Simulation summary

DFT (PBEsol) gives hexagonal B8 Hf1 Sc3 (#191) an average volume per atom of 10 Å3/atom.
DFT (PBEsol) predicts that hexagonal close-packed Lu (biaxially strained by +3% in the (0001) plane, cell otherwise fixed) has a frequency of the lowest Γ-point optical mode (negative values denote imaginary frequencies) of 73.15 cm⁻¹, a phonon contribution to the basal-plane electrical resistivity at room temperature of 55.36 μΩ-cm, a phonon-limited electrical resistivity ρc at room temperature of 23.91 μΩ-cm, an EPC constant λ of 0.517 and an average distance an electron travels between collisions at room temperature of 2.848 nm. Measurements on unstrained Lu (P63/mmc) find a resistivity of 76.6 μΩ cm (in the basal plane, 295 K, handbook value), a resistivity of 34.7 μΩ cm (single crystal, along c, 298 K) and an electron–phonon coupling constant of 0.31.
GLLB-SC gives trigonal C2 K2 Pd1 (#164) ([0001] axis strained uniaxially by +0.5%) a calculated direct gap Eg,dir of 3.279 eV. In experiments on unstrained C2 K2 Pd1 (P-3m1), the smallest direct gap is 2.55 eV (powder, diffuse reflectance).
DFT (PBEsol) gives tetragonal Ta1 W2 (#139) an average volume per atom of 16 Å3/atom.
DFT (PBEsol) gives alpha-MgH₂ ([110] axis strained uniaxially by -1%) an average volume per atom of 10 Å3/atom. In the lab, unstrained MgH2 (P42/mnm) shows a volume of 10.27 Å³/atom (diffraction).
LAK predicts that trigonal Al1 Ga1 N3 Sc1 (#156) has a calculated bandgap of 2.0 eV.
DFT (PBE) predicts that beta-PbF₂ has a bulk modulus B0 of 67 GPa. Measurements on it find a bulk modulus of 63 GPa (cubic, 296 K, adiabatic).
DFT (LDA) gives cubic ordered Cd₀.₇₅Hg₀.₂₅S (#215) an average volume per atom of 24 Å3/atom.
DFT (PBEsol) predicts that orthorhombic ordered Sn₀.₂₅Si₀.₇₅O₂ (#71) has a speed of sound (shear waves, polycrystal) of 5.401 km/s and a ΘD (elastic) of 860.7 K.
DFT (PBEsol) gives tetragonal Al2 In1 N3 (#119) a G_VRH of 87.90 GPa, an E_VRH of 226.3 GPa, a c11 of 330.3 GPa, a c12 of 60.33 GPa and a c13 of 145.6 GPa.
PET-OMAD-S (machine-learned potential) gives Ta3NbC4 (Pm-3m) an average volume per atom of 11 Å3/atom.
DFT (PBEsol) gives hR3-CaSi₂ ([1-100] axis strained uniaxially by -2.4%) an EPC constant λ of 0.156 and an average distance an electron travels between collisions at room temperature of 14.34 nm.